compound  space group  system  functional  remark  result  experiment
Ag₃ScAl₂O₆  C2/m  -  HISS  -  calculated Eg 3.66 eV  -
K₂NaP  P6₃mc  -  r2SCAN  -  calculated Eg 0.64 eV  -
Rb₃O₄F(110) surface  I4/mmm  slab thickness = 11.4 Å  OFR2  -  work function Φ 3.48 eV  -
MnIr₃Al₂(101̄0) surface  P3̄m1  slab thickness = 11.0 Å  r2SCAN  -  near-Fermi-level density of states (DOS, window half-width ≈ 0.2 eV) 0.368 states/eV per atom; degree of spin polarisation around EF 25.44 %; max. atomic spin moment ms 3.759 Bohr magnetons  -
In₃Ga₂As₂Sb₃(100) surface  I4̄m2  slab thickness = 4.4 Å  SevenNet-0 (machine-learned potential)  -  specific surface energy 0.30 J m-2  -
Lu₂MnSe₄  I4₁/amd  -  PBEsol+DMFT  -  largest paramagnetic-state d-shell local moment at long times 4.789 Bohr magnetons; largest unscreened (instantaneous) d-shell local moment 4.811 Bohr magnetons  -
Fe₃PtNi₂(100) surface  Pmma  slab thickness = 3.6 Å  r2SCAN  doubtful: it includes the strain energy of another functional's geometry  specific surface energy 2.38 J m-2  -
InGa₅P₂As₄  Pmm2  neutral point defect Va_As (site 4 of 4), 24-atom supercell  HSE06  doubtful  total magnetic moment per cell 0.250 Bohr magnetons; max. atomic spin moment ms 0.037 Bohr magnetons  -
Zr₂ZnN  R3̄m  point defect Sn_Zr, 1/14 substitution  rev-vdW-DF2  doubtful: it includes the strain energy of another functional's geometry  substitution energy E_sub 2.10 eV  -
Y₃C₂(112̄0) surface  P3̄m1  slab thickness = 7.2 Å  r2SCAN  -  IP 2.37 eV  -
fluorite CeO₂(111) surface  -  slab thickness = 12.5 Å  HSEsol  -  calculated smallest valence-to-conduction band gap at the same k-point 3.645 eV  bulk CeO2 (cubic fluorite, Fm-3m): smallest direct gap = 3.27 eV (powder, UV-vis absorption)
Ta₄Mo₃  R3̄m  point defect Hf_Ta (site 1 of 2), 1/16 substitution  r2SCAN  -  substitution energy E_sub 0.51 eV  -